WP2O7 (Pa-3): calculated and measured properties

Volume: lab: 12.56 Å³/atom (diffraction) | calculated: r2SCAN+U 14.25 Å³/atom